Computed values

HSE06 hybrid DFT predicts that SrAg2Te2 [I4/mmm] has a calculated energy band gap of 1.30 eV.

optB88-vdW gives CdZn4Se5 [I-4m2] (on the lattice of PbZn4Se5) a calculated energy band gap of 0.76 eV. In the lab, Cd0.2Zn0.8Se (alloy, zincblende, F-43m) shows a band gap of 2.37 eV (film, 300 K, spectroscopic ellipsometry).

HSE06 hybrid DFT gives GaAl3BAs5 [R3m] (R3m configuration, 7% heteroatomic pairs) a calculated energy band gap of 0.93 eV.

PBE0 predicts that BaP [P-6m2] has a calculated energy band gap of 1.97 eV.

DFT (PBEsol) gives BaSrTi2O6 (BST 50/50) [P4/mmm] a calculated energy band gap of 1.80 eV. Experiment gives BaSrTi2O6 (alloy, Pm-3m) a band gap of 3.46 eV (film, optical absorption edge).

GW (G0W0 from PBE) gives YSc2AlN4 [Pmmm] a calculated energy band gap of 1.00 eV.

WC gives Hf5AgIn4 [P4/mmm] a calculated energy band gap of 0.00 eV.

LDA+SOC predicts that Hf3Co6B3Si2Ge [Fmm2] (-0.75% biaxial strain in the (001) plane) has a calculated energy band gap of 0.00 eV.

DFT (PBEsol) predicts that Y3ScGa4 [Im-3m] has a calculated energy band gap of 0.00 eV.

mBJ gives C (carbon) [C2/m] ([100] axis strained uniaxially by -0.5%) a calculated energy band gap of 4.52 eV. In the lab, unstrained C (phase not stated) shows a band gap of 5.48 eV (0 K, indirect).

LAK gives CoV [Pm-3m] (+0.5% uniaxial strain along [110]) a calculated energy band gap of 0.00 eV.

HSE06 hybrid DFT gives Ta3NbW2Co2 [Pmm2] a calculated energy band gap of 0.00 eV.